DFT results

PBE+D3(BJ) predicts that Cd2Cl3Br in P3m1 has a density ρ of 4.371 g/cc, an avg. NN distance rNN of 2.680 Å, a lattice constant a of 3.892 Å and an average distance from the Cd site to its 6 nearest neighbors of 2.689 Å.

As measured, ZnSnP2 (I-42d) has a Debye temperature of 352 K (chalcopyrite). r²SCAN gives chalcopyrite zinc tin phosphide a Debye temperature from elastic constants of 363.5 K.

revTPSS predicts that ZrTaCSi in R3m has a near-Fermi-level density of states (DOS, window half-width ≈ 0.2 eV) of 0.672 states/eV per atom and a mean carrier speed at the Fermi energy of 3.855 10⁵ m/s.

SevenNet-0 (machine-learned potential) predicts that TaSiC2 in P63mc has an atomic volume of 12.2 Å3/atom.

In experiments on CoAs2 (P21/c), the volume is 15.42 Å³/atom (diffraction). r²SCAN gives cobalt diarsenide in P21/c an atomic volume of 15.3 Å3/atom.

PBE+U predicts that CdNi3Mn4O12 in Im-3 has a highest spin magnetic moment among all atomic sites of 3.060 Bohr magnetons.

GGA-PBE predicts that Li2AlBZrO6 in R3m has a formation energy of -2.44 eV atom⁻¹.

r²SCAN gives GaAlNAs in R3m (under biaxial strain of +0.75% in the (0001) plane) a calculated electronic band gap of 0.00 eV.

PET-OMat-S (machine-learned potential) gives Ga4SbAs3 in P-43m a modulus of rigidity (Hill average) of 35.14 GPa, a VRH-averaged elastic modulus E of 86.67 GPa, an elastic modulus C11 of 87.31 GPa, an elastic modulus C12 of 37.55 GPa, an elastic modulus C44 of 44.29 GPa and a Voigt-Reuss-Hill Poisson ratio ν_VRH of 0.233.

MACE-MPA-0 (machine-learned potential) gives Ca2H3PO6 in P-62m (uniaxial strain ε = +2.4% along [0001]) an atomic volume of 11.4 Å3/atom.

PET-MAD-S 1.6 (machine-learned potential) gives CsRbSCl6 in P42/mmc a formation energy of -1.24 eV atom⁻¹.

LDA gives Nb4ZrN5 in R-3m (at 6 GPa) an atomic volume of 10.4 Å3/atom.

In experiments on unstrained LaScO3 (Pnma), the band gap is 6.0 eV (onset of optical conductivity). HSE gives lanthanum scandate in P3m1 (using the LaYO3 cell parameters) a calculated lowest direct band-gap energy E_dir of 5.053 eV.

PBE+D3(BJ) predicts that Al2SeS in P-6m2 (under biaxial strain of +2.25% in the (0001) plane) has a strain energy of 8.478 meV/atom and an average in-plane normal stress (+ tensile, − compressive) of 2.590 GPa.

LDA gives HfZrSi2O8 in Pmm2 (using the HfZrTi2O8 cell parameters) (remark: doubtful) a hole effective mass (harmonic mean over directions) of 1.753 m_0.

r²SCAN gives NbCl2Br2 in Cm an effective mass of electrons of 1.78 m_0.

MACE-MPA-0 (machine-learned potential) predicts that LaYAl2O6 in I-42m (under biaxial strain of +1.6% in the (001) plane, other dimensions fixed) has a strain energy of 6.957 meV/atom and an average in-plane normal stress (+ tensile, − compressive) of 6.194 GPa.

rVV10 predicts that WMo3Se2Te6 in Imm2 has a formation energy of -0.22 eV atom⁻¹.

Experimentally, CaAl2 (C15 (Cu2Mg type), Fd-3m) at ambient pressure has a = 8.04 Å (diffraction). Experimentally, CaAl2 (Fd-3m) at ambient pressure has a density of 2.405 g/cm³ (X-ray density). GGA-PBEsol predicts that cubic Laves phase CaAl2 (0.5 GPa) has a lattice constant a of 7.927 Å, a density ρ of 2.508 g/cc, an avg. NN distance rNN of 2.964 Å, a shortest bond length from Al to its first coordination sphere of 2.803 Å, a distance from aluminum to the furthest atom in its first coordination sphere of 2.803 Å and a volumetric strain of -0.822 %.

In the lab, unstrained KI (rocksalt, Fm-3m) shows a band gap of 6.2 eV. HSE06@PBE predicts that rock-salt potassium iodide (uniaxial strain ε = -0.5% along [110]) has a calculated electronic band gap of 4.90 eV.

PET-OMat-S (machine-learned potential) gives YScB2O6 in R-3 an atomic volume of 11.2 Å3/atom.

GGA-PBE predicts that MgCo6Ge3Si3 in P-6m2 (under biaxial strain of -2.4% in the (0001) plane) has a near-Fermi-level density of states (DOS, window half-width ≈ 0.4 eV) of 0.550 states/eV per atom and an average in-plane normal stress (+ tensile, − compressive) of -9.617 GPa.

GGA-PBE gives Li4Fe3CoO8 in R-3m a near-Fermi-level density of states (DOS, window half-width ≈ 0.4 eV) of 0.550 states/eV per atom, a spin polarization near EF of 1.17 % and a highest spin magnetic moment among all atomic sites of 3.698 Bohr magnetons.

As measured, InTe (I4/mcm) has a formation enthalpy of -17.2 kcal/mol (298 K). GGA-PBE predicts that indium monotelluride-I has a formation energy of -0.29 eV atom⁻¹.